Simulation summary

AlGaO3 in Pnma (on the lattice of ScGaO3) was studied in r²SCAN+rVV10, where its theoretical energy band gap equals 2.6 eV. Experimentally, AlGaO3 (alloy, R-3c) has a band gap of 6.45 eV (film, XPS energy-loss onset).

ScInAl2N4 in P3m1 (-2.25% biaxial strain in the (11-20) plane) was studied in HSE06, where its theoretical energy band gap equals 2.8 eV.

Within revPBE, PtIrNi2Si4 in Pm, no. 6 is found to have a theoretical energy band gap of 0.0 eV.

Within HSE06@PBE, CaHgOS in P63mc (-1.6% biaxial strain in the (0001) plane) is found to have a theoretical energy band gap of 1.7 eV.

Within HSE06@PBE, Al2PSb in R3m (at 2 GPa) is found to have a theoretical energy band gap of 1.0 eV.

Au2NaClBr2 in P3m1, no. 156 was studied in HSE03, where its theoretical energy band gap equals 0.8 eV.

Within PBE, Ti6AlSiC4 in P-6m2, no. 187 ((0001) biaxial strain, ε = +2%) is found to have a theoretical energy band gap of 0.0 eV.

cubic perovskite LiTaO3 was studied in PBE, where its theoretical energy band gap equals 2.4 eV. Measurements on LiTaO3 (R3c) find a band gap of 4.7 eV.

BN in P-6m2, no. 187 was studied in GFN1-xTB (tight binding), where its theoretical energy band gap equals 4.0 eV. Experiment gives it an optical gap of 6.04 eV (deep-UV cryogenic micro-photoluminescence of the exciton).

CaSc2Ge2 in P4mm, no. 99 was studied in HSE06, where its theoretical energy band gap equals 0.7 eV.

Within optB88-vdW, ZnSnN2 in R-3m, no. 166 (fixed ZnGeN2 cell) is found to have a theoretical energy band gap of 1.0 eV.

Within revPBE, PdFe5 in P-6m2, no. 187 is found to have a theoretical energy band gap of 0.0 eV.

Within HSE03, AgCuIn2S4 in I-4, no. 82 is found to have a theoretical energy band gap of 1.0 eV.

Within PBE, Zn2HfSnO6 in R3, no. 146 ((10-10) biaxial strain, ε = -0.8%) is found to have a theoretical energy band gap of 2.6 eV.

24R-SiC ((0001) biaxial strain, ε = +1.2%) was studied in GFN1-xTB (tight binding), where its theoretical energy band gap equals 2.1 eV. As measured, unstrained SiC (24R, R3m) has a band gap of 2.73 eV.

Within LDA, TiSi2C3 in P3m1, no. 156 (pressure: 15 GPa) is found to have a theoretical energy band gap of 0.0 eV.

SnSi2O6 in C222 (on the lattice of GeSi2O6) was studied in LDA, where its theoretical energy band gap equals 3.3 eV.

Al2Cu in P-3m1 (-2% biaxial strain in the (0001) plane) was studied in WC, where its theoretical energy band gap equals 0.0 eV. In the lab, unstrained Al2Cu (Al2Cu type, I4/mcm) shows a band gap of 0 eV (a metal, no gap).

MnFePtNi5 in P4/mmm, no. 123 was studied in WC, where its theoretical energy band gap equals 0.0 eV.

Within PBE, Cd3Hg3Zn2Se8 in Cmm2, no. 35 ((001) biaxial strain, ε = +0.8%) (remark: doubtful: the gap is so narrow that the bands may be crossed or inverted) is found to have a theoretical energy band gap of 0.1 eV.

Within PBEsol, BiCuSeO in P4/nmm, no. 129 (uniaxial strain ∥ [100]: +1.6%, transverse dimensions constant) is found to have a theoretical energy band gap of 0.0 eV. Experiment gives unstrained BiCuSeO (P4/nmm) a band gap of 0.82 eV (powder, infrared diffuse reflectance).

Within GW (G0W0@PBE), LuYO3 in P3m1, no. 156 (remark: doubtful) is found to have a theoretical energy band gap of 4.3 eV.

CaCdCoAs2 in I-4m2 was studied in PBEsol, where its theoretical energy band gap equals 0.0 eV.

Within PBEsol, YC2 in P6/mmm, no. 191 (fixed YB2 cell) is found to have a theoretical energy band gap of 0.0 eV. When unstrained YC2 (CaC2 type (C11a), body-centred tetragonal, I4/mmm) is measured, the band gap is 0 eV (a metal, no gap).

CdI2-type MgBr2 was studied in PBE+D3(BJ), where its theoretical energy band gap equals 4.4 eV. Measurements on it find a band gap of 8.2 eV.

Within HSE06@PBE, MgZn4O5 in Cm, no. 8 ((100) biaxial strain, ε = +1%) is found to have a theoretical energy band gap of 2.9 eV. In experiments on Zn0.8Mg0.2O (alloy, wurtzite, P63mc), the optical gap is 3.75 eV (film, 300 K, nominal composition, Mg fraction 0.1725 by EDX, Tauc plot of absorption).

Within r2SCAN, CsBaI3 in Pnma is found to have a theoretical energy band gap of 4.2 eV.

Within PBE, Cd3S2Te in C2/m, no. 12 (+1.5% shear deformation between [010] and [100]) is found to have a theoretical energy band gap of 0.0 eV.

Within HSE06@PBE, In3GaSe2S2 in P3m1, no. 156 (+3% biaxial strain parallel to (0001), zero out-of-plane strain) is found to have a theoretical energy band gap of 0.8 eV.

MgS2 in C2/m, no. 12 was studied in HSE06@PBE, where its theoretical energy band gap equals 2.1 eV.

Within GW (G0W0@PBE), PbS in P63/mmc (started as wurtzite) is found to have a theoretical energy band gap of 2.0 eV. Measurements on PbS (Fm-3m) find a band gap of 0.42 eV (300 K).

AlPN2 in C2/m was studied in mBJ, where its theoretical energy band gap equals 2.4 eV.